Calculated properties

Formula, Symmetry, System, Theory, Result
Ti3NiN(130) surface, #63, -, r²SCAN, non-dissociative H2O adsorption energy with the r2SCAN functional -0.93 eV
NiSb3, #204, -, r²SCAN, G-modulus 39 GPa; Young's modulus (Y) 101 GPa
trigonal magnesium arsenide, -, -, r2SCAN+rVV10, hydrogenic donor binding energy 11.3 meV; donor Bohr radius 30.1 Å; ε_static (point-charge screening) 21.1
Ni2InGe, P21/m, "(10-1) surface, no spin", r²SCAN, surface energy γ 1.19 J/m2
Nb3Be2B4, Cmmm, -, r²SCAN, calculated density 6.39 g/cm³; E_hull (compound itself excluded from the hull) 69 meV per atom; cohesive energy per atom 6.41 eV per atom; density of states at the Fermi level 0.17 per eV per atom
TbCl2F, #15, -, "the Hubbard-I limit (on PBEsol, with multiplets scaled to measurement)", f-ion valence in the Hubbard-I approximation 3; energy to transfer an electron from the valence band to the f shell (Hubbard-I) 6.1 eV
La2Rh2Au, Cmmm, -, r²SCAN, bulk modulus B_0 79 GPa
CuAuGa2O4, #187, -, r²SCAN, net spin moment 0.00 μB/atom
ScNi5, P6/mmm, -, r²SCAN, surface energy of the most stable facet and termination 1.99 J/m2
SrHgIn3, #107, -, r2SCAN+rVV10, calculated density 7.69 g/cm³; E_hull (compound itself excluded from the hull) -18 meV per atom; cohesive energy per atom 2.56 eV per atom; density of states at the Fermi level 0.22 per eV per atom
A15 Nb3Te, -, interstitial F atom (F_i), r²SCAN, binding energy of an extra fluorine atom to the host lattice 1.40 eV; relaxation volume Ω_rel of an interstitial fluorine atom 15.8 Å³; ΔM_tot of the cell on adding one F atom 0.00 μ_B
Ca2Al2O5, Ima2, -, "PBEsol ΔSCF, scaled to measurement", estimated lowest 4f→5d absorption energy of Ce³⁺ 3.53 eV